r2SCAN predicts that Ni<sub>2</sub>CuIn<sub>4</sub> (No. 166) has a bulk elastic modulus of 87 GPa.

r2SCAN predicts that Mo<sub>3</sub>Pt<sub>4</sub>Co (No. 35) (lattice parameters set to Mo<sub>3</sub>Ru<sub>4</sub>Co values) has a bulk elastic modulus of 355 GPa.

rVV10 predicts that MoS2 (R-3m) (on the lattice of NbS2) has a bulk elastic modulus of 28 GPa. Experimentally, unstrained MoS2 (P63/mmc) has a bulk modulus of 53.4 GPa (powder, energy-dispersive synchrotron XRD in a diamond anvil cell).

MACE-MPA-0 (machine-learned potential) gives Ca<sub>2</sub>TaSnO<sub>6</sub> (No. 146) a bulk elastic modulus of 95 GPa.